Crystal; Symmetry; Case; Functional; Result; observed
NbI4; Cmc21; -; r²SCAN+D4; "calculated density 5.36 g/cm³; formation energy ΔE_cp relative to the most competing phases -7 meV/atom"; density 5.6 g/cm³ (orthorhombic, 298 K)
KSbO3; Fd-3m; -; r²SCAN+rVV10; total magnetic moment per atom 0.00 μB/atom; -
RhVO4; Cmm2; -; r2SCAN; total magnetic moment per atom 0.00 μB/atom; -
GdMn2H6; F-43m; -; r2SCAN; average volume per atom 8.3 Å3/atom; -
NiCo2MnO6; R3; -; r²SCAN+U; "calculated density 6.03 g/cm³; formation energy ΔE_cp relative to the most competing phases 54 meV/atom"; -
SiC3H9Cl; P21/m; -; r²SCAN+D4; ΔH_f -0.37 eV per atom; -
Ag2Ta4O11; C2; -; r2SCAN; total magnetic moment per atom 0.00 μB/atom; -
Ba3Ga2N4; Pnna; -; HSE06; total magnetic moment per atom 0.00 μB/atom; -
MnO2; Pa-3; double counting: following, kelvin: 600; PBEsol+DMFT at 600 K, paramagnetic; "calculated energy gap of the paramagnetic state from dynamical mean-field theory 3.9 eV; largest long-lived local moment of the paramagnet along a single axis from dynamical mean-field theory 4.8 μ_B; maximum root-mean-square z component of the instantaneous local moment in DMFT 4.86 μ_B"; MnO2 (P42/mnm): band gap 0.26 eV (powder)
full-Heusler Ni2MnSb; -; -; r2SCAN; calculated energy band gap 0.00 eV; -
LuAP (LuAlO3); -; -; PBEsol, at the excited state's structure; Ce³⁺ 5d-to-CB energy separation ΔE 0.95 eV; -
Na2ZrS3; Immm; -; rev-vdW-DF2; total magnetic moment per atom 0.00 μB/atom; -